Crystal, Symmetry, System, Functional, Remark, Result, experiment
Ca2LaS3, P-3m1, -, MS-B86bl, -, N(E) within ~0.2 eV of EF 0.281 states/eV per atom, -
Ca3AlO, Pm-3m, -, DFT-PBEsol, -, N(E) within ~0.2 eV of EF 0.715 states/eV per atom, -
tetragonal Nb₂IrPt₅, No. 139, "-3% strain along [100], no Poisson relaxation", BEEF-vdW, -, N(E) within ~0.2 eV of EF 0.983 states/eV per atom; strain energy per atom 20.37 meV atom⁻¹; stress along the uniaxial loading direction (positive for tension) -14.25 GPa, -
L12-ordered Fe₃Pt, -, -, r²SCAN+SOC, -, N(E) within ~0.2 eV of EF 0.967 states/eV per atom; maximum local spin moment 3.055 μB; largest orbital moment magnitude on any atom 0.087 μB, "ordered moment = 2.7 μB (Cu3Au type, for Fe, 4.2 K, atomically ordered)"
cubic Cu₃AsSe₄, No. 215, under 0.5 GPa pressure, DFT (LDA), -, N(E) within ~0.2 eV of EF 0.399 states/eV per atom, -
MgSn2, C2/c, -, DFT (LDA), -, N(E) within ~0.2 eV of EF 0.468 states/eV per atom, -
Ta2CO, P-3m1, -, DFT (LDA), -, N(E) within ~0.2 eV of EF 0.359 states/eV per atom, -
L12 CrPt₃, No. 221, "ε_biax = +2.25% in the (110) plane, all other strains zero", r²SCAN+SOC, -, N(E) within ~0.2 eV of EF 1.281 states/eV per atom; maximum local spin moment 3.323 μB; largest orbital moment magnitude on any atom 0.155 μB, "unstrained CrPt3 (Pm-3m): ordered moment = 2.88 μB (for Cr, polarized neutron diffraction)"
tetragonal Zn₄SeTe₃, No. 123, -, DFT-PBEsol, -, N(E) within ~0.2 eV of EF 0.432 states/eV per atom; Hill shear modulus 30.82 GPa; VRH-averaged elastic modulus E 80.01 GPa; elastic constant C11 109.2 GPa; elastic constant C12 56.52 GPa; elastic constant C13 40.14 GPa, -
AlTiTa, P4/nmm, on the lattice of MgTiTa, DFT-PBEsol, -, "N(E) within ~0.2 eV of EF 1.114 states/eV per atom; ħω_p (directional average) 4.534 eV; bare in-plane plasma frequency ωp,ab 5.274 eV; c-axis unscreened plasma energy 2.457 eV; orientationally averaged ρλ figure of merit 9.196 10⁻¹⁶ Ω m²; bulk resistivity × MFP, basal plane 6.867 10⁻¹⁶ Ω m²", -
NiAs-type chromium(II) selenide, No. 194, -, BEEF-vdW, not the ground state, N(E) within ~0.2 eV of EF 0.395 states/eV per atom; mean magnitude of the group velocity on the Fermi surface 3.233 10⁵ m/s; spin polarization near the Fermi level 88.95 %; maximum local spin moment 3.779 μB, "ordered moment = 2.9 μB (powder, for Cr, in the basal plane, neutron diffraction)"
orthorhombic MgHfZnGa, No. 47, +1.5% (010) biaxial strain, mBEEF, -, N(E) within ~0.2 eV of EF 0.337 states/eV per atom; mean magnitude of the group velocity on the Fermi surface 6.394 10⁵ m/s; strain energy per atom 4.332 meV atom⁻¹; direction-averaged in-plane stress σip (positive for tension) 2.344 GPa, -
hexagonal Ag₂Cu, No. 194, lattice parameters set to Pt₂Cu values, LDA+SOC, -, N(E) within ~0.2 eV of EF 0.265 states/eV per atom, -
BaLuPd2P2, P-3m1, on the lattice of BaLaPd2P2, DFT-r2SCAN, -, "N(E) within ~0.2 eV of EF 0.212 states/eV per atom; ħω_p (directional average) 3.697 eV; bare in-plane plasma frequency ωp,ab 4.519 eV; c-axis unscreened plasma energy 0.394 eV; orientationally averaged ρλ figure of merit 27.37 10⁻¹⁶ Ω m²; bulk resistivity × MFP, basal plane 18.32 10⁻¹⁶ Ω m²", -
trigonal GaGe₂SbSe₅, No. 156, lattice parameters set to ScGe₂SbSe₅ values, rVV10, -, N(E) within ~0.2 eV of EF 0.339 states/eV per atom, -
NbSi, Pnma, -, DFT-HSE06, -, N(E) within ~0.2 eV of EF 0.441 states/eV per atom, -
Sn4CGe3, Amm2, -, DFT (LDA), -, N(E) within ~0.2 eV of EF 0.242 states/eV per atom, -
monoclinic Ti₄PAsBiSb, No. 10, -, DFT-PBEsol, -, N(E) within ~0.2 eV of EF 0.640 states/eV per atom, -
hexagonal Zn₂InN, No. 194, lattice parameters set to Mg₂InN values, DFT-HSE06, -, N(E) within ~0.2 eV of EF 0.249 states/eV per atom, -
tetragonal LaAuSb₂, No. 129, -, DFT (LDA), doubtful, N(E) within ~0.2 eV of EF 0.278 states/eV per atom, -
tetragonal NiAu₂Zn, No. 123, -, DFT-r2SCAN, -, "N(E) within ~0.2 eV of EF 0.291 states/eV per atom; mean magnitude of the group velocity on the Fermi surface 5.442 10⁵ m/s; ħω_p (directional average) 4.824 eV; bare in-plane plasma frequency ωp,ab 5.295 eV; c-axis unscreened plasma energy 3.706 eV; orientationally averaged ρλ figure of merit 16.00 10⁻¹⁶ Ω m²", -
hexagonal Nb₂CuC, No. 194, -, WC, -, N(E) within ~0.2 eV of EF 0.730 states/eV per atom, -
trigonal Nb₂Ta₂CN₃, No. 156, lattice parameters set to Nb₂Mo₂CN₃ values, DFT-r2SCAN, -, N(E) within ~0.2 eV of EF 0.460 states/eV per atom, -
SnGe2, P-3m1, -1% biaxial strain in the (0001) plane, DFT-PBEsol, -, N(E) within ~0.2 eV of EF 0.056 states/eV per atom; strain energy per atom 2.140 meV atom⁻¹; direction-averaged in-plane stress σip (positive for tension) -1.323 GPa, -
cubic AgCu, No. 221, -, DFT-HSE06, -, N(E) within ~0.2 eV of EF 0.256 states/eV per atom; mean magnitude of the group velocity on the Fermi surface 12.10 10⁵ m/s, -
tetragonal BaLa₂InN, No. 123, -, LDA (VWN), -, N(E) within ~0.2 eV of EF 0.797 states/eV per atom, -
cubic IrAg₇, No. 225, -1.5% (001) biaxial strain, r²SCAN+SOC, -, N(E) within ~0.2 eV of EF 0.395 states/eV per atom; strain energy per atom 2.630 meV atom⁻¹; direction-averaged in-plane stress σip (positive for tension) -1.728 GPa, -
RuIrGeSi, P4mm, -, DFT-PBEsol, -, N(E) within ~0.2 eV of EF 0.484 states/eV per atom; mean magnitude of the group velocity on the Fermi surface 4.874 10⁵ m/s; Hill shear modulus 62.71 GPa; VRH-averaged elastic modulus E 173.2 GPa; elastic constant C11 411.2 GPa; elastic constant C12 129.5 GPa, -
tetragonal BaGa₃Mg, No. 107, -, DFT-HSE06, -, N(E) within ~0.2 eV of EF 0.340 states/eV per atom, -
cubic RuCu₇, No. 225, -, MS2, -, N(E) within ~0.2 eV of EF 0.661 states/eV per atom, -
tetragonal Cu₂HgPbS₄, No. 121, "ε_biax = +2% in the (001) plane, all other strains zero", r²SCAN+rVV10, -, N(E) within ~0.2 eV of EF 0.272 states/eV per atom; strain energy per atom 7.447 meV atom⁻¹; direction-averaged in-plane stress σip (positive for tension) 2.637 GPa, -
cubic Sc₂ZnAl, No. 225, -, rVV10, -, N(E) within ~0.2 eV of EF 0.649 states/eV per atom; mean magnitude of the group velocity on the Fermi surface 3.275 10⁵ m/s, -